Computed values

We ran MACE-MPA-0 (machine-learned potential) on Cr₄FeIr₄ [Imm2, #44] and found that its volume per atom is 13.1 A^3/atom. When ZrW₂MoSi₄ [C2/m, #12] is calculated with MACE-MPA-0 (machine-learned potential) (remark: doubtful: it relaxed to a cell whose proportions differ from the given one's by over 8%), the volume per atom is 15.6 A^3/atom. We ran SevenNet-l3i5 (machine-learned potential) on Lu₂O [P3̄m1, #164] and found that its volume per atom is 16.9 A^3/atom. When Mo₄VN₄ [I4/m, #87] is calculated with DFT-r2SCAN, the volume per atom is 10.4 A^3/atom. When FePd8Cu2 [C2/m] is calculated with EAM (force field), the volume per atom is 14.0 A^3/atom. When Ga₄AlN₂As₃ [R3m, #160] (-1% [11̄00] uniaxial strain) is calculated with SevenNet-l3i5 (machine-learned potential), the volume per atom is 18.1 A^3/atom. When BeZnPb₂As₄ [Ama2, #40] is calculated with DFT-PBEsol, the volume per atom is 24.6 A^3/atom. When 1T-HfSe₂ (-1.5% [0001] uniaxial strain) is calculated with vdW-DF2, the volume per atom is 27.7 A^3/atom. We ran N12 on Cu₄Ag₂Al₉ [C2/m, #12] and found that its volume per atom is 14.7 A^3/atom. We ran r²SCAN+rVV10 on TiZrVTe₆ [Cm, #8] and found that its volume per atom is 28.1 A^3/atom. We ran vdW-DF on MgCd₂SnO₄ [Imm2, #44] (remark: doubtful: it relaxed to a cell whose proportions differ from the given one's by over 8%) and found that its volume per atom is 19.2 A^3/atom. When ZrMo₅ [Cmmm, #65] is calculated with DFT-r2SCAN, the volume per atom is 16.4 A^3/atom. We ran CHGNet 0.3.0 (machine-learned potential) on hcp Ru [P63/mmc] (+0.8% biaxial strain in the (0001) plane) and found that its volume per atom is 14.1 A^3/atom. Measurements on unstrained Ru (P63/mmc) find a volume of 13.55 Å³/atom (diffraction). We ran DFT-HSE06 on AgAl4 [R-3m] (-1.2% uniaxial strain along [1-100]) and found that its volume per atom is 16.4 A^3/atom. When RuCo₆Ni₂ [Immm, #71] is calculated with DFT-r2SCAN (remark: doubtful: two programs disagree under PBEsol), the volume per atom is 11.1 A^3/atom. When Ti₅Fe₃ [Cmmm, #65] is calculated with DFT (LDA), the volume per atom is 12.8 A^3/atom. When WAu₃ [Pmmn, #59] (+0.75% [010] uniaxial strain) is calculated with PET-OMat-S (machine-learned potential), the volume per atom is 17.3 A^3/atom. When Ba3Ga4Ge2 [C2/m] (-1.5% biaxial strain in the (001) plane) is calculated with DFT-PBEsol, the volume per atom is 26.9 A^3/atom. We ran DFT-PBEsol on Cu₄AlInS₆ [Cm, #8] (-1% [001] uniaxial strain) and found that its volume per atom is 18.5 A^3/atom. We ran PET-MAD-S 1.6 (machine-learned potential) on Al₃P₂As [P3m1, #156] and found that its volume per atom is 21.3 A^3/atom. When NbMnRuGa [F4̄3m, #216] is calculated with DFT-PBEsol, the volume per atom is 13.7 A^3/atom. We ran DFT-PBEsol on NbZrGe₂O₈ [P4̄2m, #111] and found that its volume per atom is 10.6 A^3/atom. When CdF2 [Pnma] (+1% biaxial strain in the (010) plane) is calculated with SevenNet-l3i5+D3(BJ) (machine-learned potential), the volume per atom is 12.6 A^3/atom. In the lab, unstrained CdF2 (Fm-3m) shows a volume of 13.03 Å³/atom (diffraction). When HfZrLiCuSn4 [Pmm2] is calculated with DFT-PBEsol, the volume per atom is 19.6 A^3/atom. When A15 Cr₃Si (+1% biaxial strain parallel to (001)) is calculated with DFT-PBEsol, the volume per atom is 11.3 A^3/atom. In the lab, unstrained Cr3Si (Pm-3n) shows a volume of 11.81 Å³/atom (diffraction). We ran HSE06+D3 on PdO₂F₂ [P1̄, #2] (under 2 GPa) and found that its volume per atom is 12.1 A^3/atom. We ran PET-OMat-S (machine-learned potential) on MgLa₂MoO₆ [R3̄, #148] and found that its volume per atom is 13.0 A^3/atom. We ran SevenNet-0 (machine-learned potential) on In4NAs3 [Pmm2] (-0.75% biaxial strain in the (001) plane) and found that its volume per atom is 25.8 A^3/atom. When Ba3NiO4 [R-3c] (+1% biaxial strain in the (0001) plane) is calculated with DFT-PBEsol, the volume per atom is 18.0 A^3/atom. We ran DFT-r2SCAN on La₁₂In₃Al [P4/mmm, #123] and found that its volume per atom is 32.2 A^3/atom. When BaSr₃Pb₄Bi₄S₂ [Amm2, #38] is calculated with SevenNet-l3i5 (machine-learned potential), the volume per atom is 38.2 A^3/atom. We ran DFT-PBEsol on H₆InGaN₂F₆ [Cm, #8] (+2% biaxial strain parallel to (001)) and found that its volume per atom is 10.1 A^3/atom.